{"formula": "L21 Rh2MnGe", "xc": "DFT (PBE)", "remark": "in its own antiferromagnetic order", "magnetic moment [μ_B/atom]": 0.00, "expt.": "saturation moment per atom = 1.155 μB (saturation magnetisation)"}